- Na3ScF2Cl4 (space group I4/mmm): PBE0 (remark: doubtful: the step to a band edge, which was taken from another method's bands, may not hold here) calculated band gap 6.51 eV
- δ-HfN: SevenNet-0 (machine-learned potential) volume 11.7 Å³ per atom [measured: volume 11.53 Å³/atom (diffraction)]
- AgCuAl2 (space group Cm), +0.8% uniaxial strain along [001]: r2SCAN density of states within about 0.2 eV of the Fermi level 0.307 states/eV per atom, mean Fermi velocity 10.26 10⁵ m/s
- W5Co2MnNi2 (space group P4/mmm): PBEsol volume 13.0 Å³ per atom
- CoAg2Cu (space group P-6m2): EAM (force field) volume 14.6 Å³ per atom
- Sn2ZnCd3SSe5 (space group P3m1): LAK calculated band gap 0.85 eV
- Sn3Ge2SiN8 (space group C2/m): PBEsol mean electron mass 0.15 electron masses
- InGa2PBi2 (space group I-4m2): MACE-MPA-0 (machine-learned potential) (remark: doubtful: it relaxed to a cell whose proportions differ from the given one's by over 8%) lowest optical phonon at the zone centre (negative if imaginary) 25.34 cm⁻¹
- Ba2CaWS6 (space group I4/m), (100)-plane biaxial strain: +2%: PBEsol volume 24.8 Å³ per atom
- Ru2Cu (space group Fm-3m): PET-OMat-S (machine-learned potential) (remark: doubtful: the cell is unstable against strain in DFT) elastic constant C11 186.0 GPa, elastic constant C12 219.5 GPa, elastic constant C44 -91.02 GPa
- Ba2InNbO6 (space group P4/mmm), +3% biaxial strain in the (001) plane, other dimensions held: r2SCAN (remark: doubtful) mean electron mass 0.50 electron masses
- Zn6S5Se (space group P3m1): PW91 volume 20.6 Å³ per atom
- GeSi2N4 (space group P2_1/m), [010] axis strained by +2%, remaining dimensions unchanged: HSE06@PBE calculated band gap 4.92 eV
- Pd (space group Fm-3m): r2SCAN elastic constant C44 64.81 GPa [measured: C44 71.7 GPa (single crystal)]
- 4H-SiC, (0001)-plane biaxial strain: -1.2%: PBE volume 10.3 Å³ per atom [measured: unstrained SiC (R3m): volume 10.34 Å³/atom (diffraction)]
- SiO2 (space group C2/c), (010)-plane biaxial strain: +0.8%: non-SCC DFTB (tight binding) energy relative to the unstrained cell 0.552 meV/atom, mean in-plane stress, positive in tension 0.793 GPa
- CuPt-type In0.5Ga0.5As, (0001)-plane biaxial strain: +2.4%: PET-OMat-S (machine-learned potential) volume 27.8 Å³ per atom
- hexagonal close-packed Ru, (0001)-plane biaxial strain: +1%: PET-OMat-S (machine-learned potential) (remark: without LO-TO splitting) top optical phonon 244 cm⁻¹
- CoAgAl (space group I4mm), [001] axis strained by +1.6%, remaining dimensions unchanged: rev-vdW-DF2 (remark: doubtful) density of states within about 0.2 eV of the Fermi level 0.483 states/eV per atom
- PtNi3Si4 (space group Pmc2_1), (001)-plane biaxial strain: -1.5%: PBE density of states within about 0.4 eV of the Fermi level 0.282 states/eV per atom, mean in-plane stress, positive in tension -4.199 GPa
- ordered HgSe0.75S0.25 (space group P-43m), +2.4% biaxial (001) strain at constant perpendicular cell length: PET-MAD-S 1.6+D3(BJ) (machine-learned potential) energy relative to the unstrained cell 10.11 meV/atom, mean in-plane stress, positive in tension 2.257 GPa
- ScLuTi2O6 (space group P-3m1), (10-10)-plane biaxial strain: +0.8%: PBE lattice constant c 12.24 Å, density 5.616 g/cm³, mean distance to the nearest neighbour 2.036 Å, shortest distance from O to its first shell of neighbours 1.950 Å, longest distance from O to its first shell of neighbours 2.226 Å, strain normal to the (10-10) plane -0.687 %
- Ba2LiScO4 (space group P4/mmm), -1% biaxial strain in the (001) plane: MACE-MPA-0 (machine-learned potential) energy relative to the unstrained cell 1.966 meV/atom, mean in-plane stress, positive in tension -1.828 GPa
- AuBe5-type ZrNi5, (111)-plane biaxial strain: -1.2%: EAM (force field) volume 12.0 Å³ per atom